Calculated properties

With DFT-r2SCAN, we obtain for NbPt in Pmma (under uniaxial strain of +1.6% in the [001] direction) a lattice constant a of 4.600 Å, a lattice constant b of 2.780 Å, a lattice constant c of 5.112 Å, a density of 14.63 g/cm³, a mean distance to the nearest neighbour of 2.780 Å and a shortest distance from Pt to its first shell of neighbours of 2.780 Å.
With DFT-r2SCAN, we obtain for In$_{3}$PAsSb in C222$_{1}$ (remark: doubtful: the gap is so narrow that the bands may be inverted) a mean electron mass of 0.02 electron masses.
Calculations on CsKRb$_{2}$Te$_{2}$ in P$\bar{3}$m1 with PBEsol+D3(BJ) yield a mean electron mass of 0.24 electron masses.
With DFT-HSE06, we obtain for Zr$_{2}$TaC$_{2}$ in C2/c (lattice fixed to that of Ti$_{2}$TaC$_{2}$) a calculated band gap of 0.0 eV.
Calculations on Sn$_{3}$SiGe$_{4}$ in Amm2 (under biaxial strain of +0.5% in the (100) plane) with DFT-HSE06 yield a volume of 27 Å³ per atom.
Calculations on Zn$_{5}$S$_{2}$Se$_{3}$ in I$\bar{4}$m2 with DFT (LDA) yield a calculated smallest direct gap of 1.455 eV. As measured, ZnS0.4Se0.6 (alloy, F-43m) has a band gap of 2.83 eV (film, optical transmittance).
With PET-OMat-S (machine-learned potential), we obtain for ScPt$_{2}$Pd in P4/mmm a volume of 16 Å³ per atom.
Calculations on Ag$_{2}$B$_{2}$SeTe$_{3}$ in C2 (+3% biaxial strain parallel to (001), zero out-of-plane strain) with DFT-r2SCAN yield a calculated band gap of 1.3 eV.
Calculations on HfTa$_{2}$C$_{2}$ in Immm with DFT-PBEsol yield a volume of 13 Å³ per atom.
Calculations on KBa$_{2}$ReO$_{6}$ in Fm$\bar{3}$m with MACE-MPA-0+D3(BJ) (machine-learned potential) (remark: without LO-TO splitting) yield a top optical phonon of 846 cm⁻¹.
Calculations on MgScInAl in Pmmm with DFT-PBEsol (remark: without LO-TO splitting) yield a top optical phonon of 287 cm⁻¹.
With PET-OMat-S (machine-learned potential), we obtain for Ru$_{5}$IrNi$_{3}$ in P31m an elastic constant C44 of 112.7 GPa, a Poisson's ratio (Hill average) of 0.276, a longitudinal speed of sound in a polycrystal of 5.914 km/s, a transverse speed of sound in a polycrystal of 3.288 km/s and an elastic Debye temperature of 462.6 K.
With DFT-PBEsol, we obtain for Ga$_{2}$Al$_{2}$P$_{3}$Sb in C2 (pressurized to 3 GPa) (remark: without LO-TO splitting) a top optical phonon of 454 cm⁻¹.
Calculations on ScHAt2 in P63/mmc with rVV10 yield a hole mass (harmonic mean over directions) of 1.045 m_e, a shear modulus (Hill average) of 12.64 GPa, a Young's modulus (Hill average) of 33.34 GPa, an elastic constant C11 of 73.50 GPa and an elastic constant C12 of 35.47 GPa.
With DFT-r2SCAN, we obtain for MoWSi$_{2}$C$_{4}$ in P3m1 an energy of formation of 0.1 eV per atom.
With DFT-PBEsol, we obtain for TlBr2I in P63/mmc a volume of 48 Å³ per atom.